Calculated properties

[r2SCAN+SOC] orthorhombic TiIr₅ (space group Cmmm), (010)-oriented surface, 11.6 Å thick: calculated energy gap = 0.00 eV
[HSEsol] monoclinic InAl₂P₂As (space group Cm): calculated energy gap = 2.10 eV
[rVV10] monoclinic hafnium tritelluride (HfTe₃) (space group P2₁/m): calculated energy gap = 0.00 eV
[optB88-vdW] cubic Nb₃Rh (space group Fm3̄m): calculated energy gap = 0.00 eV [lab value: Nb3Rh (Pm-3n): band gap = 0 eV (a metal, no gap)]
[r2SCAN+SOC] tetragonal Fe₃Al₅ (space group P4/mmm): calculated energy gap = 0.00 eV
[HISS] cubic ScRhCuAl (space group F4̄3m): calculated energy gap = 0.00 eV
[HSE] Sr₂CoPtO₆, (100)-oriented slab, ca. 8 Å thick, outermost oxygen exchanged for sulfur (remark: doubtful): calculated energy gap = 0.54 eV
[PBEsol+DMFT] tetragonal Fe₃RhCo₂ (space group P4/mmm): calculated energy gap = 0.00 eV
[HISS] monoclinic Ti₃Nb₂Ru₅ (space group P2/m): calculated energy gap = 0.00 eV
[HSE] monoclinic LaSbP₂ (space group Cm), (010)-oriented surface, 15.9 Å thick (remark: doubtful: the cells may differ in a second way, such as a distortion that only some of them made, so their differences needn't come from the stated change): calculated energy gap = 0.24 eV
[DFT-LDA] orthorhombic Mg₂Ir₃Zn₃ (space group Amm2): calculated energy gap = 0.00 eV
[HSE] MgAlGaSe2Te2 (space group C2): calculated energy gap = 2.67 eV
[GGA-PBEsol] HfSeH2 (space group R-3m), sheet, 2 layers: calculated energy gap = 0.64 eV
[HSE] Mg2Cd3SSe4 (space group R3m), (11-20) surface, 6.3 Å film: calculated energy gap = 2.82 eV
[HSE] Sn2STe (space group Pmc21), (010) surface, 9.2 Å film (remark: doubtful: the cells may differ in a second way, such as a distortion that only some of them made, so their differences needn't come from the stated change): calculated energy gap = 1.22 eV
[HSE] CoGaGe (space group P4/nmm), (001) surface, 10.9 Å film: calculated energy gap = 0.00 eV